Within optB88-vdW, trigonal Ca3STe2 (P-3m1) is found to have a formation energy from the elements of -2.03 eV per atom.
Within HISS, orthorhombic Ba6Cu2AuBi3 (Immm) is found to have a calculated energy gap of 0.50 eV.
tetragonal Ti4ZrRh (P4/mmm) was studied in PET-OMat-S (machine-learned potential), where its lowest Γ-point phonon frequency excluding acoustic modes (imaginary reported as negative) equals 82.37 cm-1.
Within r2SCAN, tetragonal TlGe2Sb (I-42d) is found to have a lowest Γ-point phonon frequency excluding acoustic modes (imaginary reported as negative) of 29.56 cm-1.
Within r2SCAN, alpha-tin monosulfide (Pnma) (-2.25% uniaxial strain along [010]) is found to have an average volume per atom of 25.6 A^3/atom. Measurements on unstrained SnS (Pnma) find a volume of 24.54 Å³/atom (diffraction).
Within LDA, rhombohedral Na2BaSnCl6 (R3) is found to have an average volume per atom of 26.6 A^3/atom.
Within PET-OMat-S (machine-learned potential), stannite-type Ag2ZnGeSe4 (remark: without LO-TO splitting) is found to have a top zone-centre optical mode of 252 cm-1.
Within r2SCAN, orthorhombic Hf3ZrTi2Au3Cu3 (Cmm2) (+1.2% uniaxial strain along [001]) is found to have a density of electronic states g(E) within roughly 0.4 eV on either side of the Fermi level of 0.518 states/eV per atom, a strain energy of 0.915 meV/atom and a uniaxial normal stress (compression negative) of 1.421 GPa.
K2AuBrCl3 (Amm2) was studied in r2SCAN+SOC, where its enthalpy of mixing ΔH_mix from the P4/mmm end members K2AuBr4 and K2AuCl4 equals 0.110 meV/atom.
Within PET-OMAD-S (machine-learned potential), tetragonal Ag2GaInS4 (I-4) (remark: without LO-TO splitting) is found to have a top zone-centre optical mode of 333 cm-1.
Within GW (G₀W₀@PBEsol), fcc calcium (+3% uniaxial strain along [111]) is found to have a density of electronic states g(E) within roughly 0.2 eV on either side of the Fermi level of 1.098 states/eV per atom and a mean Fermi velocity ⟨vF⟩ of 5.435 10⁵ m/s.
Within sX-LDA, orthorhombic InBNAs (Amm2) is found to have a calculated energy gap of 1.48 eV.
MoPt3Al2 (P4/mmm) (on the lattice of MoRu3Al2) was studied in LDA (VWN), where its total magnetic moment per atom equals 0.00 μB per atom.
Within r2SCAN, ScZr4Mg (Cmmm) is found to have a lowest Γ-point phonon frequency excluding acoustic modes (imaginary reported as negative) of 65.37 cm-1.
Within PBEsol, wurtzite MgSe (P63mc) (-4.5% biaxial strain in the (10-10) plane) is found to have an average volume per atom of 25.1 A^3/atom.
hexagonal Sc2TiB6 (P6/mmm) was studied in r2SCAN, where its density of electronic states g(E) within roughly 0.2 eV on either side of the Fermi level equals 0.258 states/eV per atom, its Hill-averaged shear modulus GH equals 223.2 GPa, its Young's modulus E in the Hill approximation equals 497.0 GPa, its C11 equals 563.1 GPa, its C12 equals 47.47 GPa and its C13 equals 77.62 GPa.
Within MVS, rhombohedral K2InTlI6 (R3) is found to have a conduction-band effective mass of 0.58 m0.
Within PBEsol, HfTiGe2O8 (Cmmm) (remark: doubtful: two programs disagree under PBEsol) is found to have an orientation-averaged phonon thermal conductivity at 300 K of 12.34 W m⁻¹ K⁻¹ and an average lattice thermal conductivity of the isotopically pure crystal at 300 K of 12.46 W m⁻¹ K⁻¹.
hexagonal NbRuB (P-62m) was studied in PBEsol, where its formation energy from the elements equals -0.57 eV per atom.
Within HSEsol, rhombohedral SnSi9 (R3m) (remark: doubtful: the gap is so narrow that the bands may be inverted) is found to have a conduction-band effective mass of 0.27 m0.
Within MACE-MPA-0 (machine-learned potential), tetragonal V2W (I4/mmm) is found to have a C44 of 50.90 GPa, a Poisson's ratio (Hill) of 0.370, an isotropic aggregate VP of 5.415 km/s, a transverse sound velocity vt of the polycrystalline aggregate of 2.458 km/s and a θD from elastic constants of 339.4 K.
orthorhombic Cs2H2FI3 (Fmm2) was studied in PET-MAD-S 1.6+D3(BJ) (machine-learned potential), where its average volume per atom equals 37.9 A^3/atom.
Within HSE06, tetragonal LaZnAl3 (I-4m2) is found to have an average volume per atom of 20.8 A^3/atom.
tetragonal Sn2ClF5 (I4mm) was studied in PBEsol, where its average volume per atom equals 22.2 A^3/atom.
monoclinic Zn4SeS2Te (Cm) was studied in N12, where its average volume per atom equals 22.2 A^3/atom.
monoclinic In5Al3P8 (Cm) was studied in r2SCAN, where its calculated energy gap equals 1.82 eV.
rhombohedral Ba2NF (R-3m) (at 8 GPa) was studied in rev-vdW-DF2, where its average volume per atom equals 20.6 A^3/atom.
tetragonal ZnSc3Ru2 (P4/mmm) was studied in AM05, where its formation energy from the elements equals -0.48 eV per atom.
SnWO5 (Cm) was studied in HLE17 (remark: doubtful), where its directional harmonic mean hole mass ⟨1/mh*⟩⁻¹ equals 3.948 m0.
monoclinic SrCaPt2Ga (C2) was studied in BEEF-vdW, where its average volume per atom equals 23.4 A^3/atom.
cubic ZnCd3O4 (Pm-3m) was studied in r2SCAN (remark: doubtful: the gap is so narrow that the bands may be crossed or inverted), where its calculated energy gap equals 0.03 eV. Measurements on ZnCd3O4 (alloy, Fm-3m) find an optical gap of 2.8 eV.
Within r2SCAN, orthorhombic Ga2Al3Sb3As2 (Imm2) is found to have a directional harmonic mean hole mass ⟨1/mh*⟩⁻¹ of 0.265 m0.